Calculated properties

Q: What does DFT (r2SCAN) give for the (110) surface of AgO4I (I-42m) (14.7 Å film)?
A: The computed min. direct gap is 0.774 eV.

Q: What does HSE06@PBE give for the (100) face of rutile hafnium oxide (No. 136) (7.3 Å film)?
A: The computed min. direct gap is 5.711 eV.
In the lab, bulk HfO2 (monoclinic, P21/c) shows a smallest direct gap of 5.61 eV (powder, 300 K, diffuse reflectance).

Q: What does PBE0@PBE give for the (11-20) face of Al₂PSb (No. 160) (8.3 Å film)?
A: The computed min. direct gap is 2.522 eV.

Q: What does DFT (PBE) give for a two-dimensional crystal of Pt₂S₂SeTe (No. 156) (1 layer)?
A: The computed min. direct gap is 0.919 eV.

Q: What does HSE06@PBE give for HgS₄Zn₃ (No. 156)?
A: The computed min. direct gap is 1.923 eV.

Q: What does LAK give for the (11-20) surface of Cd2SeTe (P3m1) (11.3 Å film)?
A: The computed min. direct gap is 1.735 eV.

Q: What does HSE06@PBE give for the (11-20) surface of GaAlN2 (P3m1) (6.3 Å film)?
A: The computed min. direct gap is 3.534 eV.

Task: estimate the DFT (LDA) result for the (010) face of Al₂As₃GaIn₃P₃ (No. 8) (12.3 Å film).
Answer: computed min. direct gap 1.211 eV